Si4BiAs5 (P-3m1) | r2SCAN+rVV10 | calculated least direct gap: 1.16 eV
K₂Ti₂O₅ (C2/m, #12) | HSE06 | calculated least direct gap: 5.20 eV | density: 2.99 g/cm³ | energy above competing phases: -15 meV/atom
NaBiPd2F8 (I422) | HSE06 | calculated least direct gap: 3.30 eV
Cs₂CdI₂Br₂ (Ama2, #40) | HSE06 | calculated least direct gap: 4.36 eV
BaMgZnBi₂ (P3m1, #156) | HSE06+D3 | calculated least direct gap: 0.19 eV | density: 7.01 g/cm³ | energy above competing phases: 51 meV/atom
SrCdO₂ (I4₁/amd, #141) | HSE06 | calculated least direct gap: 3.44 eV | density: 6.42 g/cm³ | energy above competing phases: 9 meV/atom
MgGaSe₂Br (P3m1, #156) | HSE06 | calculated least direct gap: 1.98 eV
cubic perovskite AgNiF₃ | HSE06 | calculated least direct gap: 3.74 eV | density: 5.89 g/cm³
PbLu₂Se₄ (Cmcm, #63) | HSE06+D3 | calculated least direct gap: 2.32 eV | density: 8.09 g/cm³ | energy above competing phases: 10 meV/atom; vs experiment: PbLu2Se4 (orthorhombic, Pnma): density 7.8206 g/cm³ (calculated from X-ray cell)
Ag2WS4 (I-42m) | HSEsol | calculated least direct gap: 2.46 eV | calculated band gap with spin-orbit coupling: 2.09 eV | density: 5.04 g/cm³ | energy above competing phases: 126 meV/atom
Mg(N₃)₂ (P2/m, #10) | r2SCAN | calculated least direct gap: 3.33 eV
Mg2B2O5 (P-1) | r2SCAN | calculated least direct gap: 6.14 eV
CdPbPo₂ (P4̄2₁m, #113) | HSE06 | calculated least direct gap: 0.33 eV
cubic Li₃Bi | HSE06 | calculated least direct gap: 1.62 eV
SrMgF4 (Cmcm) | PBE0 | calculated least direct gap: 9.37 eV | density: 3.76 g/cm³ | energy above competing phases: 57 meV/atom; vs experiment: density 3.9 g/cm³ (X-ray density, X-ray powder diffraction)
RbCu₂AuTe₂ (C2/m, #12) | HSE06 | calculated least direct gap: 0.91 eV
Cs2MgBr4 (P21/c) | HSEsol | calculated least direct gap: 5.41 eV | density: 3.71 g/cm³
Cs₂PbSn (Cmm2, #35) | HSE06 | calculated least direct gap: 1.11 eV
CaHfF6 (Cmcm) | HSE06 | calculated least direct gap: 9.39 eV | density: 3.21 g/cm³ | energy above competing phases: 42 meV/atom
KSrSbF6 (P3) | HSE06 | calculated least direct gap: 6.43 eV
LaMnOsO₆ (P312, #149) | r2SCAN+U | calculated least direct gap: 1.16 eV
RhIr2Te3Cl3 (C2/m) | HSE06 | calculated least direct gap: 1.90 eV
demicheleite-(I) (BiSI) (Pnma, #62) | HSE06 | calculated least direct gap: 2.46 eV; vs experiment: smallest direct gap 1.63 eV (room-temperature photoluminescence peak)
CsBaF3 (Cmcm) | HSE06 | calculated least direct gap: 7.96 eV